* GeSe, sheet: DFT-LDA electron affinity 3.58 eV
* Ag2Te in Cmce: r2SCAN meta-GGA density of states within about 0.2 eV of the Fermi level 0.062 states/eV per atom, energy relative to the P21/c structure 40.79 meV/atom
* W3Ge2Si4 in Cm, +1.5% (001) biaxial strain: DFT (PBE) density of states within about 0.2 eV of the Fermi level 0.179 states/eV per atom, energy relative to the unstrained cell 8.845 meV/atom, mean in-plane stress, positive in tension 6.467 GPa
* ZrN in P63/mmc: DFT (PBE) density of states within about 0.2 eV of the Fermi level 0.370 states/eV per atom, mean Fermi velocity 4.610 10⁵ m/s
* WMoSe2Te2 in P-6m2, +1% biaxial strain in the (0001) plane, other dimensions held: HSE06@PBE (remark: doubtful: the step to a band edge, which was taken from another method's bands, may not hold here) computed band gap 0.86 eV
* L12 TaIr3 in Pm-3m: DFT (PBEsol) bulk modulus 356 GPa
* ordered Hf0.375Ti0.625N in P2/m: PET-OMat-S (machine-learned potential) formation energy -1.78 eV per atom
* Ga3PAs2 in P3m1: DFT (PBE) elastic constant C13 31.71 GPa, elastic constant C33 140.0 GPa, elastic constant C44 37.98 GPa, Poisson's ratio (Hill average) 0.239, Vickers hardness (empirical estimate) 6.449 GPa, longitudinal speed of sound in a polycrystal 5.159 km/s
* Mg3ZnO4 in Pm-3m, +1.2% uniaxial strain along [111]: PET-MAD-S 1.6 (machine-learned potential) volume 9.5 Å³ per atom
* γ-TaNO: PBE0@PBE computed smallest direct gap 4.431 eV [experiment: smallest direct gap = 2.59 eV (powder, optical)]
* TaRuIrCo in Pmmm: r2SCAN meta-GGA formation energy -0.36 eV per atom
* orthorhombic BaTiO3: PBEsol+U (remark: doubtful) volume 13.0 Å³ per atom [experiment: volume = 12.87 Å³/atom (diffraction)]
* HfFeNO in R3m: DFT-LDA density of states within about 0.2 eV of the Fermi level 0.518 states/eV per atom, mean Fermi velocity 1.932 10⁵ m/s, spin polarisation near the Fermi level -99.97 %, largest spin moment on one atom 2.855 μB
* FeB in Cmcm: PET-OMat-S (machine-learned potential) volume 8.0 Å³ per atom [experiment: FeB (Pnma): volume = 8.23 Å³/atom (300 K, diffraction)]
* InS in P63/mmc: SevenNet-0+D3(BJ) (machine-learned potential) volume 26.3 Å³ per atom [experiment: InS (Pnnm): volume = 23.29 Å³/atom (diffraction)]
* Mg5Co9As7 in P-6: PET-OMat-S (machine-learned potential) volume 14.1 Å³ per atom
* NdLaCo10 in Pmmm: DFT (PBE) density of states within about 0.4 eV of the Fermi level 2.076 states/eV per atom, largest spin moment on one atom 2.662 μB
* ordered Zr0.25Ti0.75O2 in C222, shear strain of +1.2% between the [100] and [010] directions: r2SCAN meta-GGA (remark: doubtful: the cells may differ in a second way, such as a distortion that only some of them made, so their differences needn't come from the stated change) mean electron effective mass 0.75 electron masses
* orthorhombic SrCuO2, -0.5% (001) biaxial strain: DFT (PBE) (remark: doubtful) strain normal to the (001) plane 0.240 %
* rock-salt SrO in Fm-3m: DFT (PBEsol) formation energy -2.83 eV per atom [experiment: formation enthalpy = -592.3 kJ/mol (298 K)]
* VSnSe4, two-dimensional (2D) nanosheet, in-plane uniaxial ε = +2%, ⊥ shortest lattice translation, other dimensions kept constant: WC density of states within about 0.2 eV of the Fermi level 0.461 states/eV per atom
* Mo6NiSe8 in R-3: DFT (PBEsol) density 7.419 g/cm³, mean distance to the nearest neighbour 2.468 Å, lattice constant a 9.521 Å, lattice constant c 10.83 Å, mean distance from the Ni site to its 2 nearest neighbours 2.268 Å
* V2W5N7 in Amm2: DFT (PBE) density of states within about 0.4 eV of the Fermi level 0.501 states/eV per atom, shear modulus (Hill average) 195.5 GPa, Young's modulus (Hill average) 495.8 GPa
* GeSi2O6 in C222, biaxially strained by +3% in the (001) plane, cell otherwise fixed: rigid-ion Morse (force field) energy relative to the unstrained cell 21.60 meV/atom, mean in-plane stress, positive in tension 7.378 GPa